Computed values

At the HSE level, monoclinic Na₄Ni₃Pd₃ (Cm) (remark: doubtful) shows a formation energy of -0.04 eV/atom.
At the PET-MAD-S 1.6 (machine-learned potential) level, rhombohedral Cu₆SnWSe₇S (R3m) shows a formation energy of -0.38 eV/atom.
According to r²SCAN+D3(BJ), LaAuS2O (P21) (remark: doubtful: it includes the strain energy of another functional's geometry) has a formation energy of -1.52 eV/atom.
According to SCAN+rVV10, tetragonal SrTiNiAs₂ (I4̄m2) has a formation energy of -0.98 eV/atom.
According to PET-OMAD-S (machine-learned potential), tetragonal Hf₂ZrC₃ (I4/mmm) has a formation energy of -0.98 eV/atom.
At the LDA level, tetragonal K₂CdO₂ (I4/mmm) shows a formation energy of -1.41 eV/atom.
At the r²SCAN level, rhombohedral ordered Cd₀.₅Zn₀.₅Se₀.₂₅Te₀.₇₅ (R3m) shows a formation energy of -0.57 eV/atom.
At the MACE-MPA-0 (machine-learned potential) level, tetragonal ordered HgGe₀.₅Si₀.₅Bi₂ (I4̄) shows a formation energy of 0.23 eV/atom.
At the RPA@r²SCAN level, tetragonal Li₂TlAsS₄ (I4̄2m) shows a formation energy of -0.87 eV/atom.
At the PET-OMat-S (machine-learned potential) level, triclinic Al₂AsPSe₆Te₂ (P1) shows a formation energy of -0.28 eV/atom.
According to HSE, orthorhombic V₅Si (Cmmm) (remark: doubtful: it includes the strain energy of another functional's geometry) has a formation energy of -0.36 eV/atom.
According to rev-vdW-DF2, trigonal Pb₂CdI₆ (P3̄1m) has a formation energy of -0.98 eV/atom.
According to MACE-MPA-0 (machine-learned potential), trigonal Ta₂WSiC₄ (P3m1) has a formation energy of 0.06 eV/atom.
According to HSE, AgCu2Al2 (Cm) has a formation energy of -0.12 eV/atom.
At the GGA-PBEsol level, ScNbSn (P4/nmm) shows a formation energy of -0.48 eV/atom.
At the HSE level, tetragonal RhAl₅ (I4/mcm) shows a formation energy of -0.55 eV/atom.
According to GGA-PBEsol, tetragonal NdTaSbO (P4/nmm) has a formation energy of -1.63 eV/atom.
According to HSE, CuAgIn (Cc) has a formation energy of -0.03 eV/atom.
According to vdW-DF-cx, cubic Nb₆MoPt (Pm3̄) has a formation energy of -0.21 eV/atom.
According to MS0, trigonal Ge₆SiC (P3m1) has a formation energy of 0.35 eV/atom.
According to GGA-PBEsol, tetragonal Ca₂RuN₂ (I4/mmm) has a formation energy of -0.65 eV/atom.
At the AM05 level, Mg3HgS3Se (Cm) shows a formation energy of -1.00 eV/atom.
According to r²SCAN, trigonal Rb₂SrO₂ (P3̄m1) has a formation energy of -1.78 eV/atom.
At the GGA-PBEsol level, orthorhombic ordered ZnSe₀.₂₅Te₀.₇₅ (Cmmm) shows a formation energy of -0.21 eV/atom.
According to GGA-PBEsol, trigonal SrV₂PdO₈ (P3̄) has a formation energy of -2.08 eV/atom.
According to r²SCAN+SOC, Nb4C2PS (P-6m2) has a formation energy of -0.95 eV/atom.
At the MACE-MPA-0 (machine-learned potential) level, trigonal Sc₂O₂S (P3̄m1) shows a formation energy of -3.15 eV/atom. Experiment gives Sc2O2S (hexagonal, P63/mmc) a formation enthalpy of -1828 kJ/mol (298 K).
According to optB86b-vdW, Ti2Cu (P21/m) (remark: doubtful: it includes the strain energy of another functional's geometry) has a formation energy of -0.06 eV/atom. In the lab, Ti2Cu (I4/mmm) shows a formation enthalpy of -24.6 kJ/mol (calorimetry).
At the HSE level, tetragonal TaSn₂ (I4/mcm) shows a formation energy of -0.02 eV/atom.
At the r²SCAN+SOC level, TaTi3Sb2P2 (P3m1) shows a formation energy of -0.88 eV/atom.
At the LDA level, Mg3Mn2FePt6 (Cmmm) (remark: not the ground state; doubtful: it includes the strain energy of another functional's geometry) shows a formation energy of -0.46 eV/atom.
At the MS1 level, BaLaTi2O5 (P4/mmm) (remark: doubtful: it includes the strain energy of another functional's geometry) shows a formation energy of -3.13 eV/atom.